DFT results

Compound; Symmetry; Theory; Average volume per atom [Å³/atom]; experimental value
chalcopyrite LiInTe2; I-42d; r2SCAN; 33; -
SiGe5C6; P31m, No. 157; PET-OMat-S (machine-learned potential); 12; -
hafnium diselenide; P21/c, No. 14; PET-OMAD-S (machine-learned potential); 22; -
Sr2HfRuO6; I4/m; SevenNet-l3i5 (machine-learned potential); 13; -
HfZr2TiN4; P4/mmm; PET-OMat-S (machine-learned potential); 11; -
In2AlBSb2As2; Cmm2; PBE; 26; -
GaAl2P3; P3m1, No. 156; LDA; 20; -
3R-molybdenum diselenide; -; LDA; 19; -
HfTiSi4; Amm2; PBE; 15; -
Y2ScInN4; Cm, No. 8; PBE; 14; -
InAl2GaO6; R3; MACE-MPA-0 (machine-learned potential); 10; -
NbRu3Al2; Cmmm, No. 65; PBEsol; 14; -
SrCa3Sc2Ru2O12; R3, No. 146; SevenNet-l3i5 (machine-learned potential); 13; -
CsCNS; Pnma, No. 62; PBE; 29; volume = 26.31 Å³/atom (diffraction)
arsenic selenide; C2/m, No. 12; SevenNet-l3i5+D3(BJ) (machine-learned potential); 23; volume = 23.13 Å³/atom (diffraction)
CdHgTe2; Pmn21; Stillinger-Weber (force field); 34; -
SnGeN2; Ima2; optB88-vdW; 15; -
zinc metagermanate; C2/m, No. 12; PBE+D3(BJ); 11; -
CoCuSn2; P-3m1, No. 164; PBEsol; 17; -
Ge2TeS; Pm; PBE; 26; -
Cd4S2TeSe; I-42m, No. 121; LDA; 27; -
AlIn3P2As2; P1, No. 1; PET-OMAD-S+D3(BJ) (machine-learned potential); 25; -
Pb2ZrHfO6; P4mm, No. 99; SevenNet-0 (machine-learned potential); 15; -
ScGeBiTe4; R3m, No. 160; r2SCAN+rVV10; 31; -